Calculated properties

Bi1 Sb1 Te3 (R3m) | r2SCAN+rVV10 | B0: 30 GPa
Li3TeSe3Cl (R3m) | r2SCAN+rVV10 | B0: 23 GPa
stishovite (SiO2) (P42/mnm) | r2SCAN | B0: 310 GPa; vs lab value: bulk modulus = 308 GPa (Brillouin scattering)
Ga1 Mn7 N2 (P4/mmm) | r2SCAN | B0: 121 GPa
As7 Cu9 Mn3 Nd2 (P-6) | r2SCAN | B0: 104 GPa
Mn3 Ni1 Zr2 (R-3m) | r2SCAN | B0: 109 GPa
Ba3 O1 Sb2 (Pbam) | r2SCAN | B0: 33 GPa
zinc-blende AlP (F-43m) | r2SCAN+rVV10 | B0: 92 GPa; vs lab value: bulk modulus = 95 GPa
Pb1 S3 (P21/m) | r2SCAN+rVV10 | B0: 20 GPa
Fe23 Mg6 (Fm-3m) | r2SCAN | B0: 118 GPa
MgFe2Cr3O8 (R3m) | r2SCAN+U | B0: 186 GPa
Al1 Ba1 N7 O2 Si5 (P1) | r2SCAN | B0: 164 GPa
Ba5 O11 Ru2 (C2/c) | r2SCAN | B0: 92 GPa
ordered ZnSe0.25S0.75 (I-42m) | r2SCAN | B0: 75 GPa
Bi3 Cu1 Zr5 (P63/mcm) | r2SCAN | B0: 111 GPa
Ta2CoB2 (Immm) | r2SCAN | B0: 287 GPa
Mn3FeS6 (R-3) | r2SCAN | B0: 55 GPa
N5 Sc1 Ti4 (C2/m) | r2SCAN | B0: 275 GPa
O6 Sc3 Y1 (P21/m) | r2SCAN | B0: 182 GPa
Ag2 K2 Se4 Sn1 (P2/c) | r2SCAN+rVV10 | B0: 28 GPa
O7 P2 Si1 (P63/m) | r2SCAN+rVV10 | B0: 98 GPa
anilite (Cu7S4) | r2SCAN+rVV10 | B0: 94 GPa
C5H8S2 (P21/c) | r2SCAN+D4 | B0: 11 GPa
Sr2Au3Ga5 (Ibam) | r2SCAN | B0: 73 GPa
N1 Ti2 Zn1 (Cmcm) | r2SCAN | B0: 165 GPa
D022 TaAl3 | r2SCAN | B0: 143 GPa
TiV3O9 (C2/m) | r2SCAN+U | B0: 133 GPa
Ni4AlGe3 (Cm) | r2SCAN | B0: 155 GPa
LiVOF3 (P21) | r2SCAN+U | B0: 44 GPa
SrLaMnSbO6 (Pc) | r2SCAN | B0: 144 GPa
Fe2 Mn3 Si3 (P63/mcm) | r2SCAN | B0: 161 GPa
Gd1 La2 O3 (P-3m1) | r2SCAN | B0: 135 GPa